First-principles data

[r²SCAN] Pd5GeBi [P4/mmm]: magnetic moment = 0.00 μB per atom
[r²SCAN] ordered Ga0.875Al0.125P(311) [F-43m]: surface energy = 1.16 J/m²
[r²SCAN] NiBe31O32 [Fmm2] (remark: the magnetic order is undecided): largest atomic moment = 1.55 μB, magnetisation = 0.05 T, lead of parallel spins over the best other order = 0.0 meV per magnetic atom
[HSE] ilmenite-type zinc tin trioxide: calculated least direct gap = 3.44 eV, calculated band gap with spin-orbit coupling = 3.36 eV; vs experiment: optical gap 3.7 eV (at an unstated temperature, by optical absorption), band gap 3.7 eV (powder, optical absorption)
[r²SCAN] Al4CoFe3(104) [P4/mmm]: adsorption energy of Cl by r2SCAN = -1.538 eV
[r²SCAN] W7Nb(112) [P4/mmm]: work function = 4.75 eV
[r2SCAN+U+rVV10] MoV7Cu8O32 [P1] (remark: the magnetic order is undecided): largest atomic moment = 0.68 μB, magnetisation = 0.02 T, lead of parallel spins over the best other order = 0.0 meV per magnetic atom
[r2SCAN+D4] Y4Ir2Cl [R-3m] (remark: the magnetic order is undecided): largest atomic moment = 0.03 μB, magnetisation = 0.04 T, size of the spin polarisation at Fermi level = 11 %
[r²SCAN] Hf2B3 [Cmcm], Au_i (remark: with one B atom pushed out of its site, with the framework broken): binding energy of one added Au atom = -4.89 eV
[r²SCAN] Hf16C5N3 [R-3m]: magnetic moment = 0.04 μB per atom
[r²SCAN] Al3NiTi2(10-10) [P6_3/mmc]: work function = 4.05 eV
[r²SCAN] natisite-type TiNa2GeO5: formation energy = -2.44 eV per atom
[r2SCAN+rVV10, against HSE06's band edges] ordered Mg0.2Hg0.4Cd0.4Se [I-4m2], N_i: defect's donor level, below the conduction-band bottom = 0.52 eV, defect's deepest level, from the nearer band edge = 0.46 eV
[r²SCAN] antiperovskite ZnNi3C(310), non-spin-polarized: work function = 4.89 eV
[r2SCAN+U] FeDy2AsO7 [Imma]: bulk modulus = 203 GPa
[r2SCAN+rVV10] Pd2YSr [P2_1/m]: shear modulus = 24 GPa, Young's modulus = 64 GPa